| Formula | Symmetry | Case | Functional | Remark | Result | observed |
|---|---|---|---|---|---|---|
| FePd3Cu | Cmcm | (110) surface, 7.6 Å film | r2SCAN | - | average nearest-neighbour interatomic distance 2.544 Å; geometric slab thickness excluding atomic radii 7.177 Å; shortest interatomic distance 2.510 Å | - |
| Cs2LiSb | Cmcm | - | PBE0 | - | theoretical band gap 2.12 eV | - |
| wolframite-type GaTaO4 | - | point defect Se(Ga), 1 out of 4 | HSE06 | - | theoretical max. energy gap near EF 1.890 eV; theoretical highest occupied to lowest unoccupied eigenvalue gap 1.766 eV; M_tot per cell 1 Bohr magnetons | undoped GaTaO4 (P2/c): band gap = 4.61 eV (powder, diffuse reflectance) |
| Ta2Mo2S5Se3 | P3m1 | Nb substituting for Ta (next to 3 S and 3 Se), 1 in 6 | HISS | - | DOS within ~0.4 eV of EF 0.299 states/eV per atom | - |
| MoPt | P4/mmm | (101) surface, 9.0 Å film | LDA | doubtful: it includes the strain energy of another functional's geometry | surface energy 2.57 J m⁻² | - |
| Hf2ZrTl6Ga3 | Fmmm | - | PET-MAD-S 1.6 (machine-learned potential) | - | B0 75 GPa | - |
| RuRh5Al6 | Immm | (001) surface, 18.9 Å film | HSE06 | - | E_vac − EF 4.67 eV | - |
| LaRuIn(10-10) surface | P-62m | 19.3 Å thick layer | vdW-DF-cx | - | E_vac − EF 2.11 eV | - |
| NiV2O6 | C2/c | - | r2SCAN | - | largest local magnetic moment (spin contribution) 1.655 Bohr magnetons | - |
| ordered Hf0.5Zr0.5NbSn | I4mm | point defect Sb(Sn) (next to 4 Hf, 4 Nb and 1 Zr), 1 out of 10 | PBEsol | - | substitution energy E_sub -0.45 eV | - |
| Pt3In8Ga | Pm-3m | (111) surface, 7.4 Å film | r2SCAN | - | average nearest-neighbour interatomic distance 2.758 Å; geometric slab thickness excluding atomic radii 5.603 Å; shortest interatomic distance 2.736 Å | - |
| Fr2CdSe2 | Ibam | neutral point defect H(i), 30-atom host supercell | r2SCAN | doubtful | largest local magnetic moment (spin contribution) 0.731 Bohr magnetons | - |
| ordered NbW0.5Mo0.5Se4 | P1 | neutral point defect V(Se) (site 5 of 8), 24-atom cell, chemical potentials of the pure elements | PET-OMAD-S (machine-learned potential) | doubtful: it includes the strain energy of another functional's geometry | formation energy 3.24 eV | - |
| LiYS2(1 0 1) surface | I4_1/amd | 9.7 Å thick layer | HISS | doubtful: it includes the strain energy of another functional's geometry | surface energy 0.54 J m⁻² | - |
| Cs2ThI4Br2 | I4/mmm | - | r2SCAN | doubtful: the cell and its end members may not have kept one structure | alloy formation enthalpy from the Fm-3m parent compounds Cs2ThI6 and Cs2ThBr6 1.869 meV/atom | - |
| Mo3Pt2Cu3 | P-4m2 | neutral point defect Mo(Cu) (next to 4 Cu, 4 Mo and 4 Pt), 32-atom cell, chemical potentials of the pure elements | r²SCAN-L | doubtful: it includes the strain energy of another functional's geometry | formation energy -0.10 eV | - |
| Rh6In3B2Sn2 | P-62m | neutral Sn-on-In antisite, 26-atom cell, from the pure elements | PBEsol | - | formation energy -0.42 eV | - |
| Ca2Mg3Au2Ga | Cm | - | PBEsol | - | formation energy per atom -0.53 eV/atom | - |
| MnCo4Ga3 | R-3m | point defect Ge(Ga) (14-fold site), 1 out of 12 | OFR2 | doubtful: it includes the strain energy of another functional's geometry | substitution energy E_sub 0.11 eV | - |
| rhombohedral Bi | R-3m | point defect Y(Bi), 1 out of 32 | r2SCAN | - | substitution energy E_sub -0.97 eV | - |
| Ti4Pd3Pt | Fmm2 | - | PBEsol | - | DOS within ~0.4 eV of EF 1.128 states/eV per atom; alloy formation enthalpy from the Pmma parent compounds TiPt and TiPd -7.534 meV/atom | - |
| CsK2Au3C6 | C2/m | - | revPBE0 | - | theoretical band gap 3.69 eV | - |
| Ti4Co3IrAs4 | P-43m | - | r²SCAN+rVV10 | doubtful | directionally averaged hole effective mass (harmonic mean) 0.609 m₀ | - |
| CoNiZnGe | F-43m | (110) surface, 8.1 Å film | PBEsol | - | surface energy 1.28 J m⁻² | - |